Computed values

Task: estimate the DFT-PBEsol result for a neutral H interstitial in KHBr2 (P63/mmc) (32-atom cell, from the pure elements) (remark: doubtful: two programs disagree under PBEsol).
Answer: defect formation enthalpy ΔH_f 1.30 eV

Task: estimate the DFT-HSE06 result for FeCoSi (Pnma).
Answer: net spin moment 1.38 μB per atom

Task: estimate the DFT (LDA) result for Sc3Zr2Co2 (C2/m).
Answer: D(E) averaged from about 0.2 eV below to about 0.2 eV above E_F 1.088 states/eV per atom

Task: estimate the DFT-r2SCAN result for a (110) slab of Ti₃Cu₂Al₄ intermetallic (C2/m, No. 12) (11.2 Å thick layer).
Answer: vacuum work function 4.02 eV

Q: What does PBEsol+DMFT give for nickel gallium selenide (Ni₅GaSe₂) (I4/mmm, No. 139)?
A: The largest persistent d-electron local moment in the paramagnet is 0.091 μ_B, the maximum equal-time d-shell moment is 1.026 μ_B and the mass enhancement factor is 1.403.

Task: estimate the HISS result for arsenic monoselenide (Fm-3m, No. 225).
Answer: D(E) averaged from about 0.4 eV below to about 0.4 eV above E_F 0.467 states/eV per atom

Task: estimate the r²SCAN+D3(BJ) result for a sheet of hafnium tantalum titanium selenide (HfTaTi₂Se₈) (C2/m, No. 12) (1-layer-thick film).
Answer: vacuum work function 5.16 eV

Task: estimate the DFT-HSE06 result for a (100) slab of europium iron oxide (EuFeO₃) (Pnma, No. 62) (8.0 Å thick layer) (remark: not the ground state; doubtful: the run may have ended in a false, metastable or unconverged electronic or spin state).
Answer: calculated bandgap 0.00 eV
Measurements on EuFeO3 (Pnma) find a band gap of 2.39 eV (nanostructure, diffuse reflectance).

Q: What does DFT-r2SCAN give for a nitrogen substitutional on sulfur (site 5 of 5) in ordered CdS₀.₆₂₅Te₀.₃₇₅ (Cm, No. 8) (substitution level 1/10)?
A: The a-axis lattice constant is 28.65 Å, the unit-cell edge length b is 4.225 Å, the c is 7.411 Å, the average distance from the dopant site to its 4 nearest neighbors is 2.191 Å and the relative variation of the volume per atom is -3.043 %.

Q: What does DFT-PBEsol give for MnFeNiGa intermetallic (F-43m, No. 216)?
A: The elastic stiffness c12 is 183.0 GPa, the elastic stiffness c44 is 148.1 GPa, the highest spin moment of any atom is 2.722 μ_B, the Poisson's ratio (Hill) is 0.316, the v_L (polycrystal) is 6.111 km/s and the polycrystalline transverse sound velocity is 3.168 km/s.

Q: What does DFT-r2SCAN give for La₂SbO₂ (I4/mmm, No. 139)?
A: The average volume per atom is 23.1 A^3/atom.

Q: What does DFT-r2SCAN give for a (010) slab of TiW intermetallic (Cmme, No. 67) (6.8 Å thick layer)?
A: The average nearest-neighbor distance is 2.657 Å, the z_max − z_min of the slab's atomic positions is 4.558 Å and the smallest interatomic separation is 2.631 Å.